| Compound | Space group | System | Theory | Average volume per atom [Å^3/atom] | observed |
|---|---|---|---|---|---|
| W$_{2}$MoSiC$_{4}$ | P3m1 | (0001) in-plane biaxial strain of -2% | DFT (r2SCAN) | 12 | - |
| MoP$_{2}$ (molybdenum diphosphide) | Pa-3 | - | MACE-MPA-0 (machine-learned potential) | 18 | - |
| Sc$_{4}$RuCo$_{3}$ | P4/mmm | - | SevenNet-l3i5 (machine-learned potential) | 16 | - |
| hcp Nb | P63/mmc | - | DFT (PBEsol) | 18 | Nb (Im-3m): volume = 17.98 Å³/atom (diffraction) |